Computed values

| Formula | Space group | Theory | Remark | Formation energy [eV/atom] | experiment |
|---|---|---|---|---|---|
| Fe3PtPdNi7 | Fmmm, No. 69 | r2SCAN | - | -0.15 | - |
| C4H8N3O4As | P1 | LDA | doubtful: it includes the strain energy of another functional's geometry | -0.68 | - |
| TiSnSSe3 | Cm, No. 8 | r2SCAN-L | doubtful: it includes the strain energy of another functional's geometry | -0.80 | - |
| IrRh2CoAl4 | R-3m, No. 166 | r2SCAN | - | -0.98 | - |
| CsHfBr3 | P63/mmc, No. 194 | LDA | - | -1.73 | - |
| Mg2GeSn3O6 | Cm | PBEsol | - | -1.64 | - |
| HfMoS2Te2 | P-6m2, No. 187 | PET-OMat-S (machine-learned potential) | doubtful: it includes the strain energy of another functional's geometry | -0.83 | - |
| Al5BNP3As2 | Pm, No. 6 | r2SCAN | - | -0.52 | - |
| Pr2O2S | P-3m1 | PBEsol | - | -3.14 | formation enthalpy = -1743 kJ/mol (powder, average of compiled experimental values) |
| LaGaSn | P6/mmm | AM05 | - | -0.57 | - |
| BaTi2SnO6 | P4/mmm, No. 123 | r2SCAN+rVV10 | doubtful: it includes the strain energy of another functional's geometry | -3.00 | - |
| HfIr5Al4 | P4/mmm, No. 123 | vdW-DF-C09 | doubtful: it includes the strain energy of another functional's geometry | -0.96 | - |